Formula  Symmetry  Case  Method  Result  experiment
MoHf2Se3Te3  P3m1  -  LDA  density of electronic states g(E) within roughly 0.2 eV on either side of the Fermi level 0.297 states/eV per atom  -
PtFe4Ni3  C2  uniaxial strain ∥ [100]: +4.5%, transverse dimensions constant  HSE06  density of electronic states g(E) within roughly 0.2 eV on either side of the Fermi level 0.364 states/eV per atom; degree of spin polarisation around E_F -42.73 %; highest spin magnetic moment among all atomic sites 3.328 Bohr magnetons  -
SrN  C2/m  shear strain of +6.75% between the [100] and [010] directions  r2SCAN  density of electronic states g(E) within roughly 0.2 eV on either side of the Fermi level 0.496 states/eV per atom; E_strained − E_unstrained 6.117 meV atom⁻¹; τ 1.349 GPa  -
UBiTe  P4/nmm  (001) plane strained biaxially by +3%, remaining dimensions unchanged  r2SCAN  density of electronic states g(E) within roughly 0.2 eV on either side of the Fermi level 0.872 states/eV per atom; degree of spin polarisation around E_F 79.28 %; highest spin magnetic moment among all atomic sites 2.746 Bohr magnetons; E_strained − E_unstrained 25.62 meV atom⁻¹; mean in-plane stress (negative in compression) 4.044 GPa  -
Lu2CuO4  I4/mmm  lattice fixed to that of La2CuO4  PBEsol+SOC  density of electronic states g(E) within roughly 0.2 eV on either side of the Fermi level 0.109 states/eV per atom  -
MnAu6Cd  C2/m  -  MS1  density of electronic states g(E) within roughly 0.2 eV on either side of the Fermi level 0.342 states/eV per atom; degree of spin polarisation around E_F -16.34 %; highest spin magnetic moment among all atomic sites 4.224 Bohr magnetons  -
TiMoS2Se2  P3m1  +3% uniaxial strain along [11-20], other dimensions held  MGGAC  density of electronic states g(E) within roughly 0.2 eV on either side of the Fermi level 0.266 states/eV per atom  -
V4C3O  R-3m  -  PBEsol  density of electronic states g(E) within roughly 0.2 eV on either side of the Fermi level 0.502 states/eV per atom  -
AgSb2Se4  R-3m  lattice fixed to that of AgSb2Te4  r2SCAN+D3(BJ)  density of electronic states g(E) within roughly 0.2 eV on either side of the Fermi level 0.449 states/eV per atom  -
Zr2VFe3  R-3m  120° spin configuration  BLYP  density of electronic states g(E) within roughly 0.2 eV on either side of the Fermi level 1.110 states/eV per atom; highest spin magnetic moment among all atomic sites 0.014 Bohr magnetons  -
Zr3MnAl3Si2  P-62m  -  r2SCAN+rVV10  density of electronic states g(E) within roughly 0.2 eV on either side of the Fermi level 0.416 states/eV per atom  -
VNi  P4/mmm  -  r2SCAN+SOC  density of electronic states g(E) within roughly 0.2 eV on either side of the Fermi level 0.878 states/eV per atom  -
In3Al2N3As2  Cm  -  PBEsol  density of electronic states g(E) within roughly 0.2 eV on either side of the Fermi level 0.082 states/eV per atom  -
MnGeS4  C2/m  -  optB86b-vdW  density of electronic states g(E) within roughly 0.2 eV on either side of the Fermi level 0.282 states/eV per atom; degree of spin polarisation around E_F 8.60 %; highest spin magnetic moment among all atomic sites 2.777 Bohr magnetons  -
Ag7Si2  P-3m1  -  r2SCAN  density of electronic states g(E) within roughly 0.2 eV on either side of the Fermi level 0.263 states/eV per atom  -
Mg4Au3Ge  R-3m  -  r2SCAN  density of electronic states g(E) within roughly 0.2 eV on either side of the Fermi level 0.270 states/eV per atom  -
NiAg8  I4/mmm  -  SG4  density of electronic states g(E) within roughly 0.2 eV on either side of the Fermi level 0.330 states/eV per atom  -
PuSb  P6_3/mmc  -  PBEsol  density of electronic states g(E) within roughly 0.2 eV on either side of the Fermi level 3.407 states/eV per atom; mean Fermi speed 0.519 10⁵ m/s; degree of spin polarisation around E_F 96.32 %; Voigt–Reuss–Hill shear modulus 22.25 GPa; aggregate Young's modulus Y (VRH) 59.18 GPa; highest spin magnetic moment among all atomic sites 4.888 Bohr magnetons  PuSb (Fm-3m): ordered moment = 0.75 μB (single crystal, for Pu, neutron diffraction)
Hf3Pt2NiAl3  P-62m  uniaxial strain ε = +0.8% along [0001]  HSE06  density of electronic states g(E) within roughly 0.2 eV on either side of the Fermi level 0.202 states/eV per atom  -
MnAl  Pm-3m  +1% biaxial strain in the (110) plane, other dimensions held  HSE06  density of electronic states g(E) within roughly 0.2 eV on either side of the Fermi level 0.306 states/eV per atom; degree of spin polarisation around E_F -48.46 %; highest spin magnetic moment among all atomic sites 3.802 Bohr magnetons  unstrained MnAl (τ, P4/mmm): ordered moment = 1.94 μB (for Mn)
Gd4BiSbO4  P4/mmm  -  HSE06  density of electronic states g(E) within roughly 0.2 eV on either side of the Fermi level 0.118 states/eV per atom; degree of spin polarisation around E_F -1.02 %; highest spin magnetic moment among all atomic sites 6.934 Bohr magnetons  -
VNi5  C2/m  -  vdW-DF-cx  density of electronic states g(E) within roughly 0.2 eV on either side of the Fermi level 1.039 states/eV per atom  -
Mg3Y4Co2  P2/m  +0.75% uniaxial strain along [100]  r2SCAN  density of electronic states g(E) within roughly 0.2 eV on either side of the Fermi level 0.780 states/eV per atom; E_strained − E_unstrained 0.106 meV atom⁻¹; uniaxial normal stress (compression negative) 0.253 GPa  -
Co2Ag2Ru  I4mm  -  HSE03  density of electronic states g(E) within roughly 0.2 eV on either side of the Fermi level 0.287 states/eV per atom; degree of spin polarisation around E_F -12.87 %; highest spin magnetic moment among all atomic sites 2.110 Bohr magnetons  -